Simulation summary

According to r2SCAN+rVV10, Ag(NH3)2F·2NH3 in Pnna has an energy above hull of 37 meV/atom, a cohesive energy of 3.35 eV/atom and a density of 2.17 g/cm³.
At the r²SCAN level, Zr$_{3}$NiIr$_{2}$GaAl$_{2}$ in Amm2 shows a shear modulus of 68.2 GPa, a Young's modulus of 180 GPa, a Poisson ratio of 0.32, a density of 9.25 g/cm³, a hydrostatic bulk modulus of 168 GPa and a universal anisotropy index of 1.6.
At the r²SCAN level, Li$_{4}$AlOsO$_{6}$ in C2 shows an electron density of states mass of 17 m_e, an effective density of conduction states at 300 K of 1.8e+21 per cm³, a distance to the next conduction band of its spin of 0.03 eV, a hole mass of 5.1 m_e, a hole density of states mass of 5.3 m_e and an effective density of valence states at 300 K of 3e+20 per cm³.
At the r2SCAN shifted to the HSE06 gap level, Sn$_{3}$(AsO$_{4}$)F$_{3}$ in R3 shows a refractive index at 589 nm (across c) of 1.91 and a refractive index at 589 nm (along c) of 1.93.
According to r2SCAN+rVV10, C$_{10}$H$_{18}$N$_{4}$O$_{4}$S$_{3}$ in P$\bar{1}$ has a mean Bader basin volume (C) of 8.4 Å³, a mean Bader basin volume (H) of 6.2 Å³, a mean Bader basin volume (O) of 14.7 Å³, a mean Bader basin volume (N) of 12.8 Å³ and a mean Bader basin volume (S) of 23.9 Å³.
At the r²SCAN level, Ir5Zn2GeB2 in P4/mbm shows a mean interband ε2 from 800 to 2500 nm of 25.
According to r²SCAN, Na$_{2}$LaCeSn$_{2}$ in P$\bar{6}$m2 has an electrons per atom (filled shells, Ce 4f) of 1.2, a band centre from the Fermi level (filled shells, Ce 4f) of -0.20 eV, an electrons per atom (filled shells, Sn 5s) of 1.4, a band centre from the Fermi level (filled shells, Sn 5s) of -6.76 eV, an electrons per atom (filled shells, Sn 5p) of 3.2 and a band centre from the Fermi level (filled shells, Sn 5p) of -1.42 eV.
According to r²SCAN, Ni$_{4}$Rh$_{5}$ in I4/mmm has a volume of 12.6 Å³ per atom.
At the HSE level, MgSnN$_{2}$ in Pna2$_{1}$ shows a calculated band gap of 2.27 eV. When MgSnN2 (alloy, Fm-3m) is measured, the band gap is 2.3 eV.
According to r²SCAN, CoIr in Pmma has an elastic constant (C11) of 522 GPa, an elastic constant (C12) of 182 GPa, an elastic constant (C13) of 183 GPa, an elastic constant (C22) of 458 GPa, an elastic constant (C23) of 180 GPa and an elastic constant (C33) of 411 GPa.
At the r²SCAN level, Mg$_{5}$AuGa$_{2}$ in Pbam shows an electrons per atom (filled shells, Au 5d) of 9.8, a band centre from the Fermi level (filled shells, Au 5d) of -5.25 eV, an electrons per atom (filled shells, Ga 4s) of 1.7, a band centre from the Fermi level (filled shells, Ga 4s) of -6.10 eV, an electrons per atom (filled shells, Ga 4p) of 3.3 and a band centre from the Fermi level (filled shells, Ga 4p) of -2.57 eV.
At the r²SCAN level, Sc$_{2}$TiZn in P4/mmm shows a largest spin moment within a sphere of 1.21 μB.
At the GW (G0W0@r2SCAN) level, InGaN$_{2}$ in I$\bar{4}$2d shows a calculated least direct gap of 1.49 eV, a quasiparticle weight at valence top of 0.76, a quasiparticle weight at conduction bottom of 0.80, a calculated band gap with spin-orbit coupling of 1.49 eV and a calculated least direct gap with spin-orbit coupling of 1.49 eV. In experiments on In0.5Ga0.5N (alloy, wurtzite, P63mc), the band gap is 1.75 eV (film, 295 K, optical absorption).
According to r²SCAN, YScPd$_{2}$Ga$_{2}$ in P$\bar{3}$m1 has a plasma frequency of 4.68 eV, a rms Fermi velocity of 5.50 ×10⁵ m/s, a resistivity times mean free path of 12.9 ×10⁻¹⁶ Ω m², a lowest plasma frequency of 4.43 eV, a highest plasma frequency of 5.14 eV and a resistivity times mean free path along best axis of 10.0 ×10⁻¹⁶ Ω m².
At the r²SCAN level, PdPt6Ag in Amm2 shows a nearest neighbours (Pt–Pt) of 2.69 Å, a nearest neighbours (Pd–Pt) of 2.73 Å and a nearest neighbours (Pt–Ag) of 2.76 Å.
At the r2SCAN+rVV10 level, Pb2SnAt6 in C2/m shows a mean Bader charge (Pb) of 0.86 e, a mean Bader charge (Sn) of 0.81 e and a mean Bader charge (At) of -0.42 e.